Simulation summary

vdW-DF2 gives Zr2CB (#99) a V/N of 14.6 Å3/atom.
PET-MAD-S 1.6 (machine-learned potential) predicts that BiO2 (#15) (+3% axial strain in the [001] direction) has a V/N of 14.6 Å3/atom. Measurements on unstrained BiO2 (C2/c) find a volume of 13.98 Å³/atom (diffraction).
rVV10 gives Ti3Sn2S5Se5 (P3m1) (at 4 GPa) a D(E) averaged from about 0.4 eV below to about 0.4 eV above E_F of 0.323 states/eV per atom.
AM05 gives In4N3Sb (R3m) a D(E) averaged from about 0.2 eV below to about 0.2 eV above E_F of 0.194 states/eV per atom.
r²SCAN predicts that MgHg2Zn3S6 (#156) has a formation enthalpy of -0.82 eV/atom.
r2SCAN+rVV10 gives Pb5SnS5Te (#156) (under biaxial strain of -3% in the (11-20) plane, other dimensions fixed) an average nearest-neighbour interatomic distance of 2.896 Å, a shortest center-to-vertex distance in the S coordination polyhedron of 2.868 Å and a longest S bond length in the first coordination shell of 3.065 Å.
TPSS predicts that V2CuCS2 (#156) has a D(E) averaged from about 0.2 eV below to about 0.2 eV above E_F of 0.465 states/eV per atom.
PET-OMat-S (machine-learned potential) predicts that zinc-blende BeSe (#216) (under +3% shear between [001] and [110]) has a lattice thermal conductivity at 300 K, averaged over x, y and z of 102.4 W m-1 K-1 and a κ_l,avg (300 K, no isotope scattering) of 244.3 W m-1 K-1.
SG4 gives IrRhPt10 (I4/mmm) (at 1.5 GPa) a D(E) averaged from about 0.4 eV below to about 0.4 eV above E_F of 1.450 states/eV per atom.
OFR2 gives Pt2CuZn (#139) (remark: doubtful: it includes the strain energy of another functional's geometry) a formation enthalpy of -0.38 eV/atom.
BEEF-vdW gives Mg2Rh (#140) a frequency of the lowest Γ-point optical mode (negative values denote imaginary frequencies) of 95.16 cm-1.
HSE06 gives Sr2AgAl (Amm2) a D(E) averaged from about 0.2 eV below to about 0.2 eV above E_F of 0.697 states/eV per atom and a mean Fermi speed of 4.890 10⁵ m/s.
SCAN predicts that CuPt-ordered GaAlAs2 (remark: doubtful: it includes the strain energy of another functional's geometry) has a formation enthalpy of -0.49 eV/atom.
rev-vdW-DF2 predicts that RbMgInF4 (#107) has an electron effective mass m* of 0.62 m_e.
r²SCAN predicts that D022 VPt3 (I4/mmm) (+3% biaxial strain in the (100) plane, other dimensions held) has a computed energy band gap of 0.00 eV.
r²SCAN gives Ir2Bi2SeS (#4) (remark: doubtful) a reciprocal of the direction-averaged inverse hole effective mass of 0.365 m_e.